{"compound": "C14H14CdN2O5S2", "space_group": "C2/c, No. 15", "method": "r²SCAN+rVV10 shifted to the HSE06 gap", "refractive index in the long-wavelength limit": 1.79, "high-frequency relative permittivity": 3.21, "RI at 589 nm": 1.84, "double refraction at long wavelengths": 0.324, "refractive-index anisotropy at 589 nm": 0.386, "Abbe number Vd": 21}
{"compound": "strontium orthostannate", "space_group": "P42/ncm, No. 138", "method": "r²SCAN shifted to the HSE06 gap", "refractive index in the long-wavelength limit": 1.86, "high-frequency relative permittivity": 3.44, "RI at 589 nm": 1.89, "double refraction at long wavelengths": 0.021, "refractive-index anisotropy at 589 nm": 0.022, "Abbe number Vd": 40}
{"compound": "MgNi2WO6", "space_group": "R3, No. 146", "method": "r²SCAN+U shifted to the HSE06 gap", "refractive index in the long-wavelength limit": 2.17, "high-frequency relative permittivity": 4.69, "RI at 589 nm": 2.25, "double refraction at long wavelengths": 0.018, "refractive-index anisotropy at 589 nm": 0.017, "Abbe number Vd": 19}
{"compound": "CuNbS3", "space_group": "Pnma, No. 62", "method": "r²SCAN shifted to the HSE06 gap", "refractive index in the long-wavelength limit": 3.43, "high-frequency relative permittivity": 11.8, "RI at 589 nm": 3.49, "double refraction at long wavelengths": 0.624, "refractive-index anisotropy at 589 nm": 0.726, "E_onset (direct absorption, α = 1/μm) [eV]": 1.04}
{"compound": "Ba4FeNbO8", "space_group": "P21/c, No. 14", "method": "r²SCAN+U shifted to the HSE06 gap", "refractive index in the long-wavelength limit": 1.99, "high-frequency relative permittivity": 3.96, "RI at 589 nm": 2.04, "double refraction at long wavelengths": 0.026, "refractive-index anisotropy at 589 nm": 0.029, "Abbe number Vd": 29}
{"compound": "GaGeSbSe", "space_group": "P3m1, No. 156", "method": "r²SCAN+rVV10 shifted to the HSE06 gap", "refractive index in the long-wavelength limit": 3.36, "high-frequency relative permittivity": 11.3, "RI at 589 nm": 3.97, "double refraction at long wavelengths": 0.011, "refractive-index anisotropy at 589 nm": 0.018, "E_onset (direct absorption, α = 1/μm) [eV]": 0.72}
{"compound": "hexagonal ZIS", "space_group": "P63mc, No. 186", "method": "r²SCAN+rVV10 shifted to the HSE06 gap", "refractive index in the long-wavelength limit": 2.57, "high-frequency relative permittivity": 6.60, "RI at 589 nm": 2.78, "double refraction at long wavelengths": 0.168, "refractive-index anisotropy at 589 nm": 0.372, "E_onset (direct absorption, α = 1/μm) [eV]": 1.70, "experiment": "ZnIn2S4 (R3m): refractive index = 2.5 (single crystal, at 480 nm, interference fringes at 10 micrometre wavelength); ZnIn2S4 (layered): electronic permittivity = 6 (in the basal plane, 300 K, infrared)"}
{"compound": "PbZrF6", "space_group": "Fm-3m", "method": "r²SCAN shifted to the HSE06 gap", "refractive index in the long-wavelength limit": 1.47, "high-frequency relative permittivity": 2.15, "RI at 589 nm": 1.48, "Abbe number Vd": 48, "E_onset (direct absorption, α = 1/μm) [eV]": 6.96, "calculated energy difference ΔE (absorption onset minus band gap) [eV]": 0.02}
{"compound": "Rb2NaCo(CN)6", "space_group": "P21/c", "method": "r²SCAN shifted to the HSE06 gap", "refractive index in the long-wavelength limit": 1.60, "high-frequency relative permittivity": 2.56, "RI at 589 nm": 1.62, "double refraction at long wavelengths": 0.008, "refractive-index anisotropy at 589 nm": 0.009, "Abbe number Vd": 52}
{"compound": "MgCd5P2Cl6", "space_group": "P-3m1", "method": "r²SCAN+rVV10 shifted to the HSE06 gap", "refractive index in the long-wavelength limit": 2.10, "high-frequency relative permittivity": 4.40, "RI at 589 nm": 2.19, "double refraction at long wavelengths": 0.067, "refractive-index anisotropy at 589 nm": 0.078, "Abbe number Vd": 17}
{"compound": "LiPuF6", "space_group": "R-3, No. 148", "method": "r²SCAN shifted to the HSE06 gap", "refractive index in the long-wavelength limit": 1.59, "high-frequency relative permittivity": 2.54, "RI at 589 nm": 1.61, "double refraction at long wavelengths": 0.002, "refractive-index anisotropy at 589 nm": 0.002, "Abbe number Vd": 43}
{"compound": "NiHfF6", "space_group": "Fm-3m, No. 225", "method": "r²SCAN+U shifted to the HSE06 gap", "refractive index in the long-wavelength limit": 1.45, "high-frequency relative permittivity": 2.10, "RI at 589 nm": 1.46, "Abbe number Vd": 74, "E_onset (direct absorption, α = 1/μm) [eV]": 7.26, "calculated energy difference ΔE (absorption onset minus band gap) [eV]": 0.59}
{"compound": "Ba2SnSe2S2", "space_group": "P21/m, No. 11", "method": "r²SCAN+rVV10 shifted to the HSE06 gap", "refractive index in the long-wavelength limit": 2.30, "high-frequency relative permittivity": 5.30, "RI at 589 nm": 2.44, "double refraction at long wavelengths": 0.127, "refractive-index anisotropy at 589 nm": 0.143, "E_onset (direct absorption, α = 1/μm) [eV]": 2.70}
{"compound": "C18H28Br2", "space_group": "P-1, No. 2", "method": "r²SCAN+rVV10 shifted to the HSE06 gap", "refractive index in the long-wavelength limit": 1.71, "high-frequency relative permittivity": 2.93, "RI at 589 nm": 1.74, "double refraction at long wavelengths": 0.229, "refractive-index anisotropy at 589 nm": 0.257, "Abbe number Vd": 33}
{"compound": "platinum diselenide", "space_group": "Pnma, No. 62", "method": "r²SCAN shifted to the HSE06 gap", "refractive index in the long-wavelength limit": 4.55, "high-frequency relative permittivity": 20.7, "RI at 589 nm": 4.80, "double refraction at long wavelengths": 0.494, "refractive-index anisotropy at 589 nm": 0.635, "E_onset (direct absorption, α = 1/μm) [eV]": 0.89}
{"compound": "YAgSnS3", "space_group": "C2/m", "method": "r²SCAN shifted to the HSE06 gap", "refractive index in the long-wavelength limit": 3.00, "high-frequency relative permittivity": 9.02, "RI at 589 nm": 3.48, "double refraction at long wavelengths": 0.302, "refractive-index anisotropy at 589 nm": 0.687, "E_onset (direct absorption, α = 1/μm) [eV]": 1.95}